DFT results

| Crystal | Space group | Case | experiment | Theory | Remark | Result |
|---|---|---|---|---|---|---|
| c-BP | - | - | shear modulus 136 GPa, Young's modulus 362 GPa (polycrystal, nanoindentation), C11 315 GPa (cubic, single crystal, 298 K), C12 83 GPa (single crystal, picosecond interferometry at room temperature), C44 190 GPa (single crystal, picosecond interferometry at room temperature) | r2SCAN+D3(BJ) | - | Voigt–Reuss–Hill shear modulus 176.6 GPa; Hill-averaged Young's modulus 395.6 GPa; elastic stiffness constant C11 367.0 GPa; elastic stiffness constant C12 76.56 GPa; elastic stiffness constant C44 201.3 GPa |
| orthorhombic Ag3 Au3 Sn2 | Pmm2 | - | - | PBEsol | - | longest center-to-vertex distance in the Sn coordination polyhedron 3.060 Å |
| orthorhombic Cu6 Ga1 Si1 | Pmm2 | - | - | PBEsol+D3(BJ) | - | computed VBM–CBM gap 0.00 eV |
| CsCl-type ThBi | - | lattice fixed to that of ThSb | - | PET-OMat-S (machine-learned potential) | without LO-TO splitting | highest optical phonon frequency at Γ 110 cm⁻¹ |